Simulation summary

[hybrid DFT (HSE06)] Al₃B₄Sb₅As₂ (Imm2): calculated band gap E_g = 0.00 eV
[MACE-MPA-0 (machine-learned potential)] ordered Sr₀.₅Ca₀.₅O (P3̄m1), P3̄m1 site ordering, fraction of unlike pairs = 38%: volume per atom = 15.9 Å³/atom
[PET-OMat-S+D3(BJ) (machine-learned potential)] C₇H₉N (Fdd2), pressurized to 1 GPa: volume per atom = 8.4 Å³/atom [expt.: C7H9N (Fdd2) at ambient pressure: volume 9.48 Å³/atom (120 K, diffraction)]
[DFT (r2SCAN)] CrB-type ZrCu: electronic DOS in a window of about ±0.2 eV centered on the Fermi energy = 0.894 states/eV per atom, mean Fermi speed = 2.476 10⁵ m/s
[PET-OMat-S (machine-learned potential)] HfIrSb (P-42m): Hill shear modulus = 62.30 GPa, Young's modulus (Voigt–Reuss–Hill average) = 163.3 GPa, highest phonon frequency at q = 0 for the cell used in the calculation = 197.8 cm-1, ΔE vs. F4̄3m order = 225.0 meV per atom, Poisson's ratio (Hill) = 0.310, longitudinal acoustic velocity (polycrystalline average) = 4.248 km/s
[DFT (r2SCAN)] B₂Al₅P₇ (R3m), pressurized to 6 GPa: directionally averaged hole effective mass (harmonic mean) = 0.395 mₑ
[mTASK] C₂₄H₁₆S₂ (P2₁/c): calculated minimum direct energy gap = 2.510 eV
[SevenNet-0+D3(BJ) (machine-learned potential)] SnAl₂O₅ (Pnnm): ΔE_f = -2.41 eV/atom
[DFT (r2SCAN)] ordered PbZnS₀.₅Te₁.₅ (C2/m): mean distance d_avg of the 6 nearest atoms from the Zn site = 2.827 angstrom
[HSE06+BSE] YDS (Y₂Si₂O₇) (P2₁/m), +2% (001) biaxial strain: refractive index at 589 nm including excitonic effects = 1.826 [expt.: unstrained Y2Si2O7 (phase not stated): refractive index 1.731 (at 589 nm, least principal value)]
[DFT (r2SCAN)] PtMn₂Cr (Fm3̄m) (remark: doubtful): largest on-site spin moment = 3.987 μ_B
[AM05] VBaO₂H (P4/mmm): volume per atom = 12.3 Å³/atom
[r2SCAN+D3(BJ)] CH₃N₃O₂Se (P1̄), same cell size and shape as CH₃N₃O₂S (remark: doubtful): average electron effective mass = 3.62 mₑ
[PET-OMat-S (machine-learned potential)] Mg2Ni (I4/mcm): Debye temperature Θ_D from the average sound velocity = 370.6 K [expt.: Mg2Ni (P6222): Debye temperature 420 K (Ni-site Debye temperature only, from gamma-ray scattering, nuclear resonant photon scattering)]
[DFT (r2SCAN)] Ni₄InCo (Pm): net magnetization = 0.61 μB/atom
[DFT (PBEsol)] In₆Te₂S (C2/m): electronic DOS in a window of about ±0.2 eV centered on the Fermi energy = 0.323 states/eV per atom
[PBEsol+DMFT] AgNiBr₆ (C2/m): largest persistent d-electron local moment in the paramagnet = 0.329 μ_B, largest instantaneous d-electron local moment = 1.019 μ_B, mass enhancement factor = 1.268
[PBEsol+DMFT] W₅Ta₂Nb (Pm): largest persistent d-electron local moment in the paramagnet = 0.000 μ_B, largest instantaneous d-electron local moment = 1.701 μ_B, mass enhancement factor = 1.010
[LDA (VWN)] Mo₅Ti₃ (Im3̄m), same cell size and shape as V₃Mo₅: calculated band gap E_g = 0.00 eV
[DFT (r2SCAN)] zinc metasilicate (ZnSiO₃) (Ibam), +2% strain along the [001] axis, no transverse cell relaxation: mean NN distance = 1.695 angstrom, min. Si–1NN distance = 1.625 angstrom, longest center-to-vertex distance in the Si coordination polyhedron = 1.643 angstrom
[PET-OMat-S (machine-learned potential)] ordered Ba₀.₅Sr₀.₅NiRh₂In₄ (P2/m) (remark: without LO-TO splitting): highest Γ-point phonon frequency = 187 cm-1
[N12-SX] ordered GeSe₀.₅Te₀.₅, two-dimensional structure, biaxially strained in plane by +0.75% (remark: doubtful: it relaxed to a cell whose proportions differ from the given one's by over 8%): E_vac − E_CBM = 3.12 eV
[HSEsol] SrCd2N2 (P-3m1): volume per atom = 16.0 Å³/atom
[DFT (r2SCAN)] Pb₂NiSr (Cmcm): calculated band gap E_g = 0.00 eV
[DFT (r2SCAN)] YAu4Ag2 (I4/mmm), -2% biaxial strain in the (001) plane: electronic DOS in a window of about ±0.2 eV centered on the Fermi energy = 0.451 states/eV per atom, E_strain = 8.422 meV per atom, mean in-plane stress σ_∥ (positive = tensile) = -3.821 GPa
[DFT (r2SCAN)] NbRb₂Br₂I₄ (I4/mmm): volume per atom = 39.6 Å³/atom
[DFT (LDA)] ZnLiKTe₂ (I4̄m2): bulk modulus = 31 GPa
[DFT (PBEsol)] CoU₂S₅ (C2/c): electronic DOS in a window of about ±0.4 eV centered on the Fermi energy = 1.444 states/eV per atom, spin polarisation in the vicinity of the Fermi level = 61.48 %, largest on-site spin moment = 1.490 μ_B
[OFR2] Cu₃Fe₂Ge (P6₃/mmc): volume per atom = 12.2 Å³/atom
[r2SCAN+D3(BJ)] Bi₂Hg₃S₂Cl₈ (C2/m), +0.8% (100) biaxial strain: longest center-to-vertex distance in the Hg coordination polyhedron = 2.417 angstrom, out-of-plane strain normal to (100) = -0.664 %
[hybrid DFT (HSE06)] Cd₄SnS₃Se₂ (R3m): calculated minimum direct energy gap = 1.478 eV
[HSE12] La₆SiC₂I₆ (C2/m): calculated minimum direct energy gap = 1.073 eV